Simulation summary

GGA-PBEsol run on A15 Nb3Sb, (111)-plane biaxial strain: +2% finished: atomic volume = 18 Å³ per atom [lab value: unstrained Nb3Sb (Pm-3n): volume = 18.19 Å³/atom (diffraction)]
PBE+D3(BJ) run on In3Ga3S2Se4 (Cm), -0.75% biaxial strain in the (001) plane finished: E(ε) − E(0) = 0.677 meV/atom, mean in-plane stress σ_∥ (positive = tensile) = -0.481 GPa
r²SCAN run on ordered Ga0.125Al0.875As (P-4m2), (001)-plane biaxial strain: +1% finished: atomic volume = 23 Å³ per atom
r2SCAN+rVV10 run on La2FeAlO6 (R-3) (remark: not the ground state) finished: largest single-site spin moment (m_max) = 3.934 μ_B
r²SCAN run on Na2AgCoO3 (P-1) finished: net spin moment = 0.0 μB per atom
GGA-PBEsol run on TiTaRu2 (P4/mmm) (remark: without LO-TO splitting) finished: top zone-centre optical mode = 277 1/cm
LDA run on WMo2 (Fmmm), +2% strain along [001], no Poisson relaxation finished: calculated bandgap = 0.0 eV
GGA-PBEsol run on Ag2SeP (R-3m), at p = 5 GPa finished: atomic volume = 18 Å³ per atom
WC run on Sc3Ga2AlN6 (P3m1) finished: calculated bandgap = 2.5 eV
GGA-PBE run on Ta5P6 (P6_3/mcm), +3% [11-20] uniaxial strain finished: a-axis lattice constant = 6.065 Å, unit-cell edge length c = 11.65 Å, crystal density = 9.587 g cm⁻³, mean nearest-neighbour distance = 2.513 Å, d_min(Ta–first shell) = 2.508 Å, maximum distance from Ta to its first-shell neighbors = 2.608 Å
HSE06 run on Al6Se7 (P2_1/m), keeping the In6Se7 lattice finished: calculated bandgap = 0.9 eV
GGA-PBEsol run on ordered HgS0.5Se0.5 (Pmc2_1) finished: atomic volume = 27 Å³ per atom